YTaO4 (P-4m2) by GW (G₀W₀@LDA) → calculated lowest direct band-gap energy E_dir 4.277 eV [lab value: YTaO4 (C2/c): optical gap = 5.0 eV (single crystal, absorption edge from Tauc plots of polarized transmittance)]
WSSe, sheet by WC (remark: doubtful) → ionisation energy 5.04 eV
Tm3Fe3Bi4 intermetallic (Fdd2, no. 43) by DFT-PBE → a 13.78 Å, lattice parameter b 13.94 Å, cell parameter along the c axis 9.816 Å
Ta2S5 (I4/mmm), at 3 GPa by DFT (LDA) (remark: doubtful: it includes the strain energy of another functional's geometry) → relative enthalpy ΔH vs. the Cmmm polymorph 352.5 meV per atom
Pb6HgZnSe8 (P2/m) by GFN1-xTB (tight binding) (remark: without LO-TO splitting) → top zone-centre optical mode 196 1/cm
hafnium disulfide, two-dimensional crystal, uniaxially strained by +4% along a shortest lattice vector by hybrid DFT (HSE06) → ionisation energy 6.84 eV
Sr3ReH7 (strontium rhenium hydride) (P6_3/mmc, no. 194), ε_[0001] = -3%, uniaxial by HSE06@PBE → calculated lowest direct band-gap energy E_dir 1.840 eV
Cr2Nb2CN (P4mm, no. 99), uniaxial [100] strain of +3%, laterally clamped by DFT-PBEsol → mean density of states in a window of roughly ±0.2 eV centred on E_F 0.463 states/eV per atom, energy relative to the unstrained structure 15.67 meV per atom, σ (uniaxial, tension positive) 14.59 GPa
HfWS3Se, two-dimensional crystal, same cell size and shape as WMoS3Se by DFT-PBEsol (remark: doubtful) → workfunction 5.89 eV
YSc3B2N6 (Cm, no. 8), -1% equibiaxial strain in (100) by PET-OMAD-S (machine-learned potential) → energy relative to the unstrained structure 1.824 meV per atom, average in-plane stress (σ_xx + σ_yy)/2 (tensile > 0) -1.969 GPa
TiCr2Ge6 (titanium chromium germanide) (C222, no. 21) by BLYP → net magnetic moment μ 0.28 μ_B/atom
HfGaAs2F (P-6m2, no. 187) by DFT-PBE → volume per atom 21.2 A^3/atom
zinc indium selenide (Ama2, no. 40) by DFT-PBEsol → hole effective mass (harmonic mean over directions) 0.247 m₀, relative energy vs. I-4 ordering 11.32 meV per atom
RbLuSe2 (rubidium lutetium selenide) (R-3m, no. 166), uniaxial [0001] strain of +3%, laterally clamped by SevenNet-0+D3(BJ) (machine-learned potential) → energy relative to the unstrained structure 5.898 meV per atom, σ (uniaxial, tension positive) 2.098 GPa
WCoGe (tungsten cobalt germanide) (P-62m, no. 189) by DFT-PBE → ΔE_f 0.06 eV/atom
SnSiO4 (F-43m, no. 216) by SevenNet-l3i5+D3(BJ) (machine-learned potential) → volume per atom 22.6 A^3/atom
MgZnO2 (R-3m) by r2SCAN+D3(BJ) (remark: doubtful: it includes the strain energy of another functional's geometry) → ΔE (vs. Pmm2 phase) -44.58 meV per atom
HfZrSn2Se8 (hafnium zirconium tin selenide) (C2, no. 5), -1% equibiaxial strain in (010) by HSE06@PBE (remark: doubtful: the step to a band edge, which was taken from another method's bands, may not hold here) → calculated lowest direct band-gap energy E_dir 1.722 eV
beta-HGaO2, -1% equibiaxial strain in (001) by PET-OMat-S (machine-learned potential) → energy relative to the unstrained structure 1.621 meV per atom, average in-plane stress (σ_xx + σ_yy)/2 (tensile > 0) -3.201 GPa
ScInSe3 (I-4m2), +1.5% biaxial strain in the (001) plane by DFT-PBEsol → volume per atom 26.4 A^3/atom
Ti4HfC2N3 (Imm2, no. 44) by DFT-PBE → ΔE_f -1.43 eV/atom
CdHgTe2 (cadmium mercury telluride) (P-4m2, no. 115), pressurized to 1 GPa by Stillinger-Weber (force field) → lowest optical phonon frequency at Γ (imaginary shown as negative) 64.07 1/cm
zinc-blende GaBi (F-43m), +1.6% uniaxial strain along [001] by DFT-PBEsol → lowest optical phonon frequency at Γ (imaginary shown as negative) 177.8 1/cm
In3PSb2 (Cmmm) by SCAN (remark: doubtful: it includes the strain energy of another functional's geometry) → ΔE_f 0.03 eV/atom
magnesium silicon nitride (P-6m2, no. 187) by DFT-PBE → crystal density 3.320 g/cm^3, mean nearest-neighbour distance 1.970 Å, a 3.411 Å, cell parameter along the c axis 3.991 Å, average nearest-neighbor distance at the 5-coordinate Mg site 1.980 Å [lab value: MgSiN2 (Pna21): density = 3140 kg/m³ (ceramic, 300 K)]
BiSbTe3 (Cm, no. 8) by revPBE+D3(BJ) (remark: doubtful: it includes the strain energy of another functional's geometry) → relative energy vs. P21/m ordering 0.784 meV per atom
Ni2GeSi (Pmm2, no. 25) by WC (remark: doubtful: it includes the strain energy of another functional's geometry) → ΔE_f -0.28 eV/atom
Cu3Al2 intermetallic (C2/m, no. 12), +1.5% biaxial strain in (001), no Poisson relaxation by DFT-PBEsol → mean nearest-neighbour distance 2.544 Å, shortest Cu–X distance (X in the first shell) 2.544 Å, longest Cu bond length in the first coordination shell 3.319 Å
SrNi2As2 (strontium nickel arsenide) (I4/mmm, no. 139), +2.4% equibiaxial strain in (001) by DFT-PBE → volume per atom 18.5 A^3/atom
GeSnO2 (Cmc2_1, no. 36) by DFT (LDA) → volume per atom 15.1 A^3/atom
MoWO6 (molybdenum tungsten oxide) (P4mm, no. 99), +1.5% equibiaxial strain in (001) by DFT (r2SCAN) (remark: doubtful) → energy relative to the unstrained structure 8.388 meV per atom
cobalt arsenide (P6_3/mmc, no. 194) by AM05 → volume per atom 13.4 A^3/atom [lab value: CoAs (Cmcm): volume = 13.43 Å³/atom (diffraction)]